optB86b-vdW predicts that ScTiNi2 in P4/mmm has a mean density of states in a window of roughly ±0.2 eV centred on EF of 1.036 states/eV per atom and a ⟨vF⟩ of 3.171 10⁵ m/s.
r²SCAN+SOC gives NbTaInC in P-3m1 a volume per atom of 15.7 Å³/atom.
LDA gives trigonal Ba2GeTe3 in No. 164 a Debye characteristic temperature from elastic data of 198.9 K.
GW (G0W0@r²SCAN) gives orthorhombic Al2Ga3P4Sb in No. 44 (+3% biaxial strain parallel to (001)) a calculated Eg (direct) of 1.558 eV.
SevenNet-l3i5 (machine-learned potential) predicts that Sc2Zr2O7 in Fd-3m has a formation energy per atom of -3.17 eV atom⁻¹.
r²SCAN predicts that tetragonal Ce-Pt-Zn-Al compound Ce2Pt4ZnAl3 in No. 115 (lattice fixed to that of Ce2Pt4ZnSn3) has a mean density of states in a window of roughly ±0.2 eV centred on EF of 1.891 states/eV per atom, a spin polarization near the Fermi level of 61.67 % and a maximum local spin moment of 0.849 Bohr magnetons.
r²SCAN gives rhombohedral Al5In2N6As in No. 160 a volume per atom of 13.2 Å³/atom.
r²SCAN gives monoclinic Pb4Cs4I3Cl9 in No. 6 (+2% biaxial strain parallel to (100)) a lattice parameter a of 9.364 Å, a lattice constant b of 4.640 Å, a c of 17.54 Å, a crystal density of 4.491 g/cc, an average distance from each atom to its closest neighbor of 3.034 Å and a minimum first-shell distance around Pb of 2.718 Å.
HSE06+D3 predicts that monoclinic C8H7NSe2 in No. 4 has a calculated Eg (direct) of 1.989 eV.
PBEsol+SOC gives trigonal FeCaTeO6 in No. 149 (magnetic ordering: UUD) a maximum local spin moment of 1.681 Bohr magnetons and a maximum absolute local orbital moment of 0.133 Bohr magnetons.
Experiment gives unstrained CuInS2 (I-42d) a volume of 21.20 Å³/atom (diffraction). rMS-RPBEl predicts that CuAu-ordered CuInS2 in P-4m2 (-1.6% biaxial strain in the (001) plane) has a volume per atom of 21.4 Å³/atom.
GGA-PBEsol gives triclinic Ni4Rh3PdAs2P2 in No. 1 a mean density of states in a window of roughly ±0.4 eV centred on EF of 0.369 states/eV per atom and a relative energy E_rel (reference: I4mm ordering) of -1.623 meV/atom.
LDA gives Sc3Ir2Zn in P4/mmm (on the lattice of Sc3Co2Zn) a mean density of states in a window of roughly ±0.2 eV centred on EF of 0.390 states/eV per atom.
RS-DDH gives orthorhombic NbAu3S2Se2 in No. 35 a calculated Eg (direct) of 1.912 eV.
LDA predicts that hexagonal MgHf4N2S in No. 187 has a mean density of states in a window of roughly ±0.2 eV centred on EF of 0.384 states/eV per atom.
HSE06 gives tetragonal Ge3SnSe2Te2 in No. 99 ([110] axis strained uniaxially by +0.8%) a volume per atom of 26.4 Å³/atom.
GGA-PBEsol gives tetragonal CdCu2Sr2O2Se2 in No. 139 (lattice fixed to that of Sr2Cu2ZnO2Se2) a bulk elastic modulus of 113 GPa.
AM05 gives hexagonal sodium strontium antimonide (NaSrSb) in No. 194 ([1-100] axis strained uniaxially by -0.5%) an E_strain of 0.064 meV/atom and a longitudinal stress in uniaxial tension (+) or compression (−) of -0.095 GPa.
vdW-DF-cx gives cubic zinc phosphide (Zn4P) in No. 221 a mean density of states in a window of roughly ±0.2 eV centred on EF of 0.365 states/eV per atom, an elastic modulus C11 of 130.6 GPa, an elastic modulus C12 of 10.38 GPa and an elastic modulus C44 of -6.05 GPa.
TM gives monoclinic Ta-W-Mo compound Ta3W6Mo2 in No. 12 a mean density of states in a window of roughly ±0.4 eV centred on EF of 0.442 states/eV per atom.
RPA@r²SCAN gives tetragonal Hf-Mn compound Hf2Mn in No. 139 a formation energy per atom of -0.03 eV atom⁻¹.
SevenNet-0 (machine-learned potential) predicts that rhombohedral cesium beryllium arsenide (Cs4BeAs2) in No. 166 (remark: without LO-TO splitting) has a highest Γ-point phonon frequency of 640 cm-1.
SCAN+rVV10 predicts that TaRu2Al5 in I4/mmm has a mean density of states in a window of roughly ±0.2 eV centred on EF of 0.591 states/eV per atom.
HSE12s predicts that orthorhombic Co-Pd-Ni compound Co3Pd4Ni in No. 25 ([010] axis strained uniaxially by +0.5%) has a magnetization M of 1.15 μB/atom.